Simulation summary

Compound & Space group & experimental value & Theory & Remark & Result \\
\hline
Al1 Co4 Fe5 & P4/mmm & - & DFT-r2SCAN & - & site magnetic moment (max.) 3.02 μB; Js 2.04 T; absolute spin polarisation at the Fermi level 7 %; FM stabilisation energy against the most favourable competing order 5 meV per magnetic atom \\
Fe1 Mn4 S5 & C2/m & - & DFT-r2SCAN & - & site magnetic moment (max.) 4.30 μB; Js 0.00 T; absolute spin polarisation at the Fermi level 0.00 %; FM stabilisation energy against the most favourable competing order -191 meV per magnetic atom \\
Co4 Ge1 Mn2 Si1 & P4/mmm & - & DFT-r2SCAN & - & site magnetic moment (max.) 3.21 μB; Js 1.30 T; absolute spin polarisation at the Fermi level 98 %; FM stabilisation energy against the most favourable competing order 166 meV per magnetic atom \\
Ca1 Si1 Yb1 & F-43m & - & r²SCAN+rVV10 & the magnetic order is undecided & site magnetic moment (max.) 0.14 μB; Js 0.01 T; FM stabilisation energy against the most favourable competing order 1 meV per magnetic atom \\
In1 Nb2 O6 & P42/mnm & - & DFT-r2SCAN & the magnetic order is undecided & site magnetic moment (max.) 0.23 μB; Js 0.11 T; absolute spin polarisation at the Fermi level 51 %; FM stabilisation energy against the most favourable competing order 0.0 meV per magnetic atom \\
copper chromium disulfide (CuCrS2) & R3m & ordered moment = 2.37 μB (for Cr, by neutron diffraction) & r²SCAN+rVV10 & - & site magnetic moment (max.) 2.73 μB; Js 0.00 T; FM stabilisation energy against the most favourable competing order -4 meV per magnetic atom \\
CuFeSe2 & P-4m2 & - & HSEsol & - & site magnetic moment (max.) 3.67 μB; Js 0.00 T \\
LiMgMn2GeAs & P4mm & - & DFT-r2SCAN & - & site magnetic moment (max.) 3.64 μB; FM stabilisation energy against the most favourable competing order -250 meV per magnetic atom \\
molybdenum dioxide (MoO2) & Fm-3m & - & r²SCAN+U & - & site magnetic moment (max.) 1.32 μB; Js 0.77 T; FM stabilisation energy against the most favourable competing order 25 meV per magnetic atom \\
B1 N1 Sc3 & P-3m1 & - & DFT-r2SCAN & the magnetic order is undecided & site magnetic moment (max.) 0.46 μB; Js 0.11 T; absolute spin polarisation at the Fermi level 32 %; FM stabilisation energy against the most favourable competing order 0.2 meV per magnetic atom \\
Al6 Ca3 Li1 O12 & R3m & - & DFT-r2SCAN & the magnetic order is undecided & site magnetic moment (max.) 0.02 μB; Js 0.03 T \\
As1 Mn1 Ni1 & P-62m & - & DFT-r2SCAN & - & site magnetic moment (max.) 3.79 μB; Js 0.00 T; absolute spin polarisation at the Fermi level 0.00 %; FM stabilisation energy against the most favourable competing order -24 meV per magnetic atom \\
Co3 P4 Si2 & P21/c & - & DFT-r2SCAN & the magnetic order is undecided & site magnetic moment (max.) 0.43 μB; Js 0.10 T; absolute spin polarisation at the Fermi level 85 %; FM stabilisation energy against the most favourable competing order 4 meV per magnetic atom \\
Ir1 Mn3 & P63/mmc & Ir1 Mn3 (L12 (AuCu3 type), Pm-3m): ordered moment = 2.6 μB (for Mn) & DFT-r2SCAN & - & site magnetic moment (max.) 3.75 μB; Js 0.83 T; absolute spin polarisation at the Fermi level 33 %; FM stabilisation energy against the most favourable competing order -333 meV per magnetic atom \\
NaBiMo2O6 & Fm-3m & - & DFT-r2SCAN & - & site magnetic moment (max.) 0.58 μB; Js 0.00 T; absolute spin polarisation at the Fermi level 0.00 %; FM stabilisation energy against the most favourable competing order -32 meV per magnetic atom \\
CsNiF3 & Pm-3m & CsNiF3 (P63/mmc): ordered moment = 2.26 μB (for Ni, neutron diffraction); CsNiF3 (phase not stated): saturation moment per atom = 0.12 μB (4.2 K, not the form ordering near 2.7 K) & DFT-HSE06 & - & site magnetic moment (max.) 1.78 μB; Js 0.00 T; FM stabilisation energy against the most favourable competing order -46 meV per magnetic atom \\
Cd2 Sb1 Ti1 & P4/nmm & - & DFT-r2SCAN & the magnetic order is undecided & site magnetic moment (max.) 0.63 μB; Js 0.11 T; absolute spin polarisation at the Fermi level 10 %; FM stabilisation energy against the most favourable competing order 3 meV per magnetic atom \\
As1 Co1 Mn1 & F-43m & - & DFT-r2SCAN & - & site magnetic moment (max.) 3.45 μB; Js 0.82 T; absolute spin polarisation at the Fermi level 98 %; FM stabilisation energy against the most favourable competing order 106 meV per magnetic atom \\
Mo1 Ni3 O6 & R3 & - & r²SCAN+U & - & site magnetic moment (max.) 1.65 μB; Js 0.00 T; FM stabilisation energy against the most favourable competing order -8 meV per magnetic atom \\
H3 Ni1 Y1 & Cmcm & - & DFT-r2SCAN & - & site magnetic moment (max.) 0.64 μB; Js 0.20 T; absolute spin polarisation at the Fermi level 33 %; FM stabilisation energy against the most favourable competing order 5 meV per magnetic atom \\
Al2 S4 V1 & P-3m1 & - & r²SCAN+rVV10 & - & site magnetic moment (max.) 2.28 μB; Js 0.00 T; FM stabilisation energy against the most favourable competing order -112 meV per magnetic atom \\
perovskite YTiO3 & - & ordered moment = 0.753 μB (for Ti, 2 K, neutron powder diffraction), saturation moment per atom = 0.16 μB (orthorhombic GdFeO3-type perovskite, single crystal, magnetometry) & r²SCAN+U & - & site magnetic moment (max.) 0.68 μB; Js 0.20 T; FM stabilisation energy against the most favourable competing order 5 meV per magnetic atom \\
O6 Pt2 Ta1 & P42/mnm & - & DFT-r2SCAN & - & site magnetic moment (max.) 0.26 μB; Js 0.11 T; absolute spin polarisation at the Fermi level 41 %; FM stabilisation energy against the most favourable competing order 26 meV per magnetic atom \\
Cu1 O4 Pd3 & Cmmm & - & r²SCAN+rVV10 & - & site magnetic moment (max.) 0.53 μB; Js 0.00 T; FM stabilisation energy against the most favourable competing order -10 meV per magnetic atom \\
Co4 Mn1 & R-3m & - & DFT-r2SCAN & - & site magnetic moment (max.) 3.34 μB; Js 2.25 T; absolute spin polarisation at the Fermi level 61 %; FM stabilisation energy against the most favourable competing order 189 meV per magnetic atom \\
α-VO(SO4) & P4/n & - & r²SCAN+U+rVV10 & the magnetic order is undecided & site magnetic moment (max.) 0.73 μB; Js 0.15 T; FM stabilisation energy against the most favourable competing order 0.0 meV per magnetic atom \\
Mg3 Mn1 O4 & Pm-3m & - & r²SCAN+U & - & site magnetic moment (max.) 4.15 μB; Js 0.00 T; FM stabilisation energy against the most favourable competing order -79 meV per magnetic atom \\
Hf2 Si1 V3 & P63/mmc & - & DFT-r2SCAN & - & site magnetic moment (max.) 1.26 μB; Js 0.13 T; absolute spin polarisation at the Fermi level 19 %; FM stabilisation energy against the most favourable competing order -31 meV per magnetic atom \\
MnAl6 & Cmcm & - & DFT-r2SCAN & - & site magnetic moment (max.) 1.63 μB; Js 0.00 T; absolute spin polarisation at the Fermi level 0.00 % \\
LiCa3Ni8O16 & Pm & - & DFT-r2SCAN & - & site magnetic moment (max.) 1.25 μB; Js 0.31 T; absolute spin polarisation at the Fermi level 100 %; FM stabilisation energy against the most favourable competing order 5 meV per magnetic atom \\
O6 Ru2 Sr1 & P-31m & ordered moment = 1.3 μB (for Ru) & DFT-r2SCAN & - & site magnetic moment (max.) 1.41 μB; Js 0.00 T; FM stabilisation energy against the most favourable competing order -207 meV per magnetic atom \\
Fe3 Rh2 & R-3m & Fe0.6Rh0.4 (alloy): saturation moment per atom = 2.26 μB (0 K) & DFT-r2SCAN & - & site magnetic moment (max.) 3.25 μB; Js 2.01 T; absolute spin polarisation at the Fermi level 50 %; FM stabilisation energy against the most favourable competing order 216 meV per magnetic atom \\